Formula	Symmetry	System	Theory	Remark	Result	lab value
RaIn2P2	P63/mmc	neutral P interstitial, 30-atom cell	HSE	-	computed largest E_g near the Fermi energy 0.266 eV; computed energy separation between the highest filled and lowest empty states 0.000 eV; M_tot per cell 1 μ_B; largest local magnetic moment (spin contribution) 0.228 μ_B	-
CuAu-ordered CuInS2	P-4m2	-	vdW-DF2	-	computed largest E_g near the Fermi energy 0.245 eV; computed energy separation between the highest filled and lowest empty states 0.245 eV	CuInS2 (I-42d): band gap 1.5 eV (optical absorption and thermoreflectance)
N2H3I3	P2_1/m	neutral H vacancy (site 1 of 2), 32-atom cell	HISS	-	computed largest E_g near the Fermi energy 1.591 eV; computed energy separation between the highest filled and lowest empty states 1.591 eV; M_tot per cell 1 μ_B; largest local magnetic moment (spin contribution) 0.653 μ_B	-
Cu3PS4	Pmn2_1	Al incorporated on the P sublattice, 1 in 4	r²SCAN	-	computed largest E_g near the Fermi energy 1.379 eV; computed energy separation between the highest filled and lowest empty states 0.000 eV	-
CsAgSiAs2	C2/m	-	DD-RSH-CAM	-	computed largest E_g near the Fermi energy 1.537 eV; computed energy separation between the highest filled and lowest empty states 1.537 eV	-
hafnon (HfSiO4)	-	-	GGA-PBEsol	-	computed largest E_g near the Fermi energy 5.296 eV; computed energy separation between the highest filled and lowest empty states 5.296 eV	HfSiO4 (amorphous): band gap 6.0 eV
Cs2Zn3S4	Ibam	Al incorporated on the Zn sublattice (site 2 of 2), 1 in 12	GGA-PBEsol	-	computed largest E_g near the Fermi energy 2.842 eV; computed energy separation between the highest filled and lowest empty states 0.000 eV	-
ordered Mg0.25Hg0.75Te	I-42m	Cd incorporated on the Hg sublattice (site 1 of 2), 1 in 12	HISS	-	computed largest E_g near the Fermi energy 1.177 eV; computed energy separation between the highest filled and lowest empty states 1.177 eV	-
Li2CuO2	C2/m	Se incorporated on the O sublattice, 1 in 12	optPBE-vdW	doubtful: the moment doesn't fit the electron count, so bands are partly filled on this k-mesh	computed largest E_g near the Fermi energy 1.561 eV; computed energy separation between the highest filled and lowest empty states 0.000 eV	-
CaPdSeO6	P312	neutral H interstitial, 27-atom cell	DSH	-	computed largest E_g near the Fermi energy 3.863 eV; computed energy separation between the highest filled and lowest empty states 3.863 eV; M_tot per cell 1 μ_B; largest local magnetic moment (spin contribution) 0.660 μ_B	-
stannite CuZn2InS4	-	Cd incorporated on the Zn sublattice, 6.25% Cd	r²SCAN	-	computed largest E_g near the Fermi energy 1.153 eV; computed energy separation between the highest filled and lowest empty states 1.153 eV	-
6H-Ba4Ta2O9	P6_3/m	-	WC	-	computed largest E_g near the Fermi energy 4.072 eV; computed energy separation between the highest filled and lowest empty states 4.072 eV	-